Computed values

crystal, symmetry, system, measured, theory, remark, result
NaMnO2, P2/c, -1.6% (010) biaxial strain, -, DFT (PBEsol), doubtful, hole effective mass (harmonic mean over directions) 0.824 m_e
K2VNbO6, Pm, -, -, DFT (PBEsol), doubtful, hole effective mass (harmonic mean over directions) 1.633 m_e
PbMgS2, R3m, -, -, DFT-LDA, -, hole effective mass (harmonic mean over directions) 0.699 m_e
alpha-Si3N4, P31c, -, -, DFT-LDA, -, hole effective mass (harmonic mean over directions) 1.393 m_e
Se, P3121, +3% biaxial strain in the (0001) plane, "unstrained Se (trigonal, P3121): hole mass = 1.4 m_e (density-of-states)", PBEsol+D3(BJ), -, hole effective mass (harmonic mean over directions) 0.187 m_e; ΔE vs. the undeformed cell 4.566 meV per atom; mean in-plane stress (negative in compression) 1.263 GPa
Cs2PtC2, P-3m1, -, -, r2SCAN meta-GGA, -, hole effective mass (harmonic mean over directions) 0.389 m_e
Mg3ZnO4, Cmmm, [010] axis strained uniaxially by -0.8%, -, WC, doubtful, hole effective mass (harmonic mean over directions) 1.537 m_e
YTaO4, Cmmm, -, "YTaO4 (P2/c): Young's modulus = 182 GPa (film, nanoindentation)", DFT (PBEsol), -, hole effective mass (harmonic mean over directions) 2.303 m_e; Hill shear modulus 80.07 GPa; E_Hill 210.1 GPa; Poisson's ratio (Hill) 0.312; polycrystalline P-wave velocity 6.453 km/s
In2GaScAs4, P3m1, -, -, DFT (PBEsol), doubtful: the gap is so narrow that the bands may be inverted, hole effective mass (harmonic mean over directions) 0.093 m_e
HfTiSi2O8, Immm, -, -, LAK, -, hole effective mass (harmonic mean over directions) 1.764 m_e
LiAg3Al4O8, C2, -, -, DFT (PBEsol), -, hole effective mass (harmonic mean over directions) 4.169 m_e
NaYbSe2, R-3m, -, -, DFT (PBEsol), 4f levels left out, hole effective mass (harmonic mean over directions) 0.371 m_e
InGaO3, R3c, [0001] axis strained uniaxially by +3%, -, DFT (PBEsol), doubtful, hole effective mass (harmonic mean over directions) 1.446 m_e
delafossite AgTaN2, -, +1% (11-20) biaxial strain, -, DFT (PBEsol), -, hole effective mass (harmonic mean over directions) 0.328 m_e
GeSi3C3Sn, C2, +4.5% biaxial strain in the (001) plane, -, SCAN, doubtful, hole effective mass (harmonic mean over directions) 0.345 m_e
PbZnO2, P4/nmm, +2% (001) biaxial strain, -, DFT (PBEsol), doubtful: the gap is so narrow that the bands may be inverted, hole effective mass (harmonic mean over directions) 0.773 m_e
Sr2OCl2, Cmmm, at 3 GPa, -, r2SCAN meta-GGA, doubtful, hole effective mass (harmonic mean over directions) 2.102 m_e
HgZn5S4Se2, Cm, +1.5% biaxial strain in the (001) plane, -, r2SCAN meta-GGA, -, hole effective mass (harmonic mean over directions) 0.436 m_e; ΔE vs. the undeformed cell 4.045 meV per atom; mean in-plane stress (negative in compression) 1.965 GPa
Ca2NiWO6, I4/m, -, -, r2SCAN meta-GGA, doubtful, hole effective mass (harmonic mean over directions) 0.718 m_e
SrSnPCl, R3m, -, -, DFT (PBE), -, hole effective mass (harmonic mean over directions) 0.924 m_e
YScAl2N4, R-3m, -, -, rVV10, -, hole effective mass (harmonic mean over directions) 0.465 m_e
Sc4InN5, R-3m, "+3% biaxial strain in the (0001) plane, other dimensions held", -, DFT (PBEsol), -, hole effective mass (harmonic mean over directions) 0.586 m_e; ΔE vs. the undeformed cell 30.86 meV per atom; mean in-plane stress (negative in compression) 13.74 GPa
Zn2SnSiO6, R3, -, -, DFT (PBEsol), -, hole effective mass (harmonic mean over directions) 2.209 m_e
ZrSi2N4, P2_1/m, -, -, DFT (PBE), doubtful, hole effective mass (harmonic mean over directions) 1.528 m_e